Calculated properties

With PBEsol, we obtain for hexagonal CrSe (No. 194) (remark: not the ground state) an electronic density of states near the Fermi level (within about 0.2 eV) of 0.729 states/eV per atom, an average band velocity magnitude at EF of 3.341 10⁵ m/s, a degree of spin polarisation around EF of 43.42 % and a largest on-site spin moment of 3.073 Bohr magnetons. As measured, it has an ordered moment of 2.9 μB (powder, for Cr, in the basal plane, neutron diffraction).

Calculations on rutile SnO2 (pressure: 5 GPa) with PBE0 yield a calculated band gap of 3.73 eV. In experiments on SnO2 (rutile, P42/mnm) at ambient pressure, the band gap is 3.5 eV.

Calculations on monoclinic Ge2SiN4 (No. 11) with LDA yield an atomic volume of 11.5 Å³ per atom.

Calculations on monoclinic InGaP2 (No. 8) (pressure: 0.5 GPa) with PBEsol yield an electron effective mass m* of 0.09 m0. Experimentally, InGaP2 (alloy, F-43m) has an electron mass of 0.092 m_e (film, optically detected cyclotron resonance).

Calculations on orthorhombic Hf3ZrO8 (No. 25) ((100)-plane biaxial strain: +0.8%) with PBE yield a directional harmonic mean hole mass ⟨1/mh*⟩⁻¹ of 1.196 m0.

With PBEsol, we obtain for rhombohedral SnMgSe2 (No. 166) an atomic volume of 23.6 Å³ per atom.

Calculations on InGa3O6 (R3) (-0.75% uniaxial strain along [0001]) with PBEsol yield an average transverse strain of 0.179 %.

Calculations on Hf3Si5C8 (P-4) with LDA yield a directional harmonic mean hole mass ⟨1/mh*⟩⁻¹ of 0.746 m0.